Calculated properties

r2SCAN meta-GGA predicts that wurtzite BP in P63mc (+1.5% biaxial strain in the (11-20) plane) has a mean atomic volume of 12.0 Å³/atom. In experiments on unstrained BP (F-43m), the volume is 11.68 Å³/atom (diffraction).
HSE06 hybrid DFT predicts that rhombohedral In₂Ga₂Al₃As₇ in R3m, rhombohedral has a calculated Eg (direct) of 1.104 eV.
r²SCAN+SOC gives NbNiPt in C2/c (+1.5% biaxial strain in the (001) plane) an electronic density of states near the Fermi level (within about 0.2 eV) of 0.688 states/eV per atom.
DFT-LDA gives CaRhSn in P4/nmm a calculated bandgap energy of 0.00 eV.
G0W0+BSE gives rhombohedral CaMnSiCO₆ in R3, rhombohedral a binding energy Eb of the lowest-energy direct exciton of 1.033 eV and a n(589 nm) with excitonic effects of 1.706.
HSE06 hybrid DFT gives monoclinic BAl₃N₂As₂ in Cm, monoclinic a formation energy per atom of -0.59 eV per atom.
HLE17 predicts that MgSnS3 in R-3 has a harmonic average of the effective mass of holes over crystal directions of 0.986 m0.
PET-OMAD-S (machine-learned potential) predicts that orthorhombic ordered CdSe₀.₅Te₀.₅ in Pmn2₁, orthorhombic has an orientation-averaged phonon thermal conductivity at 300 K of 4.302 W/m-K and a Tr(κL)/3 at 300 K with zero isotopic mass variance of 4.345 W/m-K.
r²SCAN+rVV10 gives rhombohedral GeIn₂S₂Te₂ in R3m, rhombohedral a calculated bandgap energy of 0.00 eV.
HSE06 hybrid DFT predicts that Mo3Rh2Pt in P3m1 has a formation energy per atom of 0.00 eV per atom.
r2SCAN meta-GGA gives tetragonal IrCu₂Ga in P4/mmm, tetragonal a mean atomic volume of 12.8 Å³/atom.
optB88-vdW gives monoclinic Pb₂ZnSn₃S₆ in C2/m, monoclinic a calculated bandgap energy of 0.62 eV.